DFT results

compound; space group; case; theory; remark; result; experimental value
Sb2AsS2; C2/m; (110) surface, 7.3 Å film; revPBE+D3(BJ); -; conduction band minimum below the vacuum level 4.16 eV; -
KAgBr2; P-3m1; (10-10) surface, 11.0 Å film; r²SCAN; -; calculated bandgap energy 2.69 eV; -
Si5C3; P-43m, cubic; C_i^× center, 32-atom cell, C-rich; r2SCAN+rVV10; doubtful: it includes the strain energy of another functional's geometry; ΔE_f 1.64 eV; -
(010) NbW surface; Cmmm, orthorhombic; 6.8 Å film; r2SCAN+SOC; -; surface energy σ 2.94 J m⁻²; -
AlIn3C2O2; P3m1; -; SevenNet-0 (machine-learned potential); -; "C44 36.49 GPa; highest zone-center phonon frequency of the computed cell 727.6 cm⁻¹; Poisson's ratio (Voigt–Reuss–Hill average) 0.430"; -
(001) trirutile MgTa2O6 surface; -; 18.4 Å film; GGA-PBE; -; calculated bandgap energy 2.70 eV; bulk MgTa2O6 (P42/mnm): band gap = 4.28 eV (absorption edge in optical transmission)
(11-20) In5NAs4 surface; R3m, rhombohedral; 4.2 Å film; DFT-LDA; doubtful: it includes the strain energy of another functional's geometry; surface energy σ 0.43 J m⁻²; -
SnSi2Ge3; Cm, monoclinic; -; HSE06@PBE; -; "calculated max. energy gap near E_F 0.774 eV; calculated energy gap between occupied and unoccupied states 0.774 eV"; -
(10-10) wurtzite InP surface; P63mc, hexagonal; 7.1 Å film; HSE06@PBE; -; calculated minimum direct energy gap 1.904 eV; InP (P63mc): band gap = 1.42 eV (nanostructure, 300 K, photoluminescence)
Ni2CuAl3; P4mm, tetragonal; Mn_Ni center (next to 9 Al, 1 Cu and 4 Ni), 1 in 8; GGA-PBEsol; -; "lattice parameter a 3.000 Å; lattice parameter c 8.236 Å; average nearest-neighbor distance at the 14-coordinate dopant site 2.697 Å; change in cell volume per atom 0.066 %"; -
Hg3BiSbS2Cl8; Cm, monoclinic; -; SCAN; doubtful: it includes the strain energy of another functional's geometry; heat of formation -0.78 eV per atom; -
(001) IrCoGe2 surface; P21, monoclinic; 9.6 Å film; GGA-PBEsol; -; surface energy σ 1.39 J m⁻²; -
InGaSSe; R3m, rhombohedral; 2D slab, 3 layers; PBE+D3(BJ); doubtful; E_vac − E_VBM 5.73 eV; -
(11-20) CdMnTe2 surface; P-3m1, trigonal; 4.1 Å film; GGA-PBEsol; -; largest on-site spin moment 4.142 μB; -
Nb6AlSn; Pm-3, cubic; -; r2SCAN+rVV10; -; average volume per atom 18.2 Å³/atom; -
Zn3SSeTe; P3m1; Cl substituting for S (site 2 of 2), 1 in 6; DFT-LDA; doubtful: it includes the strain energy of another functional's geometry; substitutional energy 1.13 eV; -
Pt3Se4Te2; P3m1; sheet, 1 layer; PBE+D3(BJ); doubtful; DOS within ~0.2 eV of E_F 0.244 states/eV per atom; -
Mo2Se3Te; P3m1, trigonal; In_Mo center (next to 3 Se and 3 Te), 1 in 8; r2SCAN+rVV10; doubtful: the moment doesn't fit the electron count, so bands are partly filled on this k-mesh; "total spin moment m_s of the cell 0.873 μB; largest on-site spin moment 0.272 μB"; -
AlAs; -; (110) surface slab, about 12 Å thick; PBE0@PBE; -; calculated bandgap energy 2.33 eV; -
(010) ZrTiO4 surface; P21212, orthorhombic; 10.3 Å film; revPBE; -; conduction band minimum below the vacuum level 3.75 eV; -
Ga3PAsSb; P3m1, trigonal; -; GGA-PBEsol; doubtful; "arithmetic mean of the Voigt and Reuss shear moduli 36.73 GPa; Young's modulus E in the Hill approximation 92.84 GPa; C11 116.8 GPa; C12 43.99 GPa; C13 33.02 GPa; C33 136.1 GPa"; -
(100) GeSiO4 surface; Cmmm, orthorhombic; 15.3 Å film; RPBE; -; conduction band minimum below the vacuum level 5.24 eV; -
NiZn; -; (110) surface slab, about 12 Å thick, with Mn for the outermost Zn; GGA-PBE; -; "spin polarization near E_F -14.91 %; largest on-site spin moment 3.816 μB"; -
(110) chalcopyrite CuGaSe2 surface; -; 4.0 Å film; PBE+D3(BJ); doubtful: it includes the strain energy of another functional's geometry; surface energy σ 0.51 J m⁻²; -